Task: estimate the PET-OMat-S (machine-learned potential) result for C49 ZrSi2.
Answer: volume 16.8 Å3/atom
In experiments on it, the volume is 16.79 Å³/atom (diffraction).

Q: What does SevenNet-0+D3(BJ) (machine-learned potential) give for Sr2Ag2Bi2Se3S3 (Pm, no. 6) (1/1 SL)?
A: The E_f is -0.93 eV/atom.

Q: What does PET-MAD-S 1.6 (machine-learned potential) give for Hf3Zr3GeBi2 (P3, no. 143) (2/2 SL)?
A: The volume is 22.5 Å3/atom.

Task: estimate the AM05 result for the strontium calcium silver arsenide SrCaAg2As2 (P-3m1, no. 164).
Answer: E_f -0.76 eV/atom